Simulation summary

compound	symmetry	expt.	method	transverse wave speed c_T in a polycrystalline solid [km/s]	Θ_D (elastic) [K]
monoclinic Sn₂PbGe₃Si₄	Pm	-	PET-MAD-S 1.6 (machine-learned potential)	2.528	283.6
tetragonal EuLu₃Hg₂Cd₂	P-4m2	-	MACE-MPA-0 (machine-learned potential)	1.586	178.7
cubic Ba₄Se₃S	Pm-3m	-	PBEsol+D3	2.178	222.9
InGa2AlSb4	Cm	-	r²SCAN	2.417	255.6
cubic Ba₂NbRuO₆	Fm-3m	-	MACE-MPA-0 (machine-learned potential)	3.121	433.1
orthorhombic Pt₂Co₅Ni	Immm	-	MACE-MPA-0 (machine-learned potential)	3.009	431.5
HfZrV2S8	P1	-	MACE-MPA-0 (machine-learned potential)	2.539	323.4
Th3ScAs4	Pm-3m	-	PBEsol	2.419	273.9
monoclinic CsK₃Ag₂Bi₂	Pm	-	SevenNet-0 (machine-learned potential)	1.109	108.7
β-Co	-	Debye temperature = 410 K (cubic); Co (P63/mmc): transverse speed of sound = 3.04 km/s (polycrystal)	PBEsol	3.577	543.6
HfZrN2	P4/mmm	-	r²SCAN	3.963	575.1
orthorhombic Hf₂Ni₈AsP₃	Amm2	-	PET-OMat-S (machine-learned potential)	2.842	409.2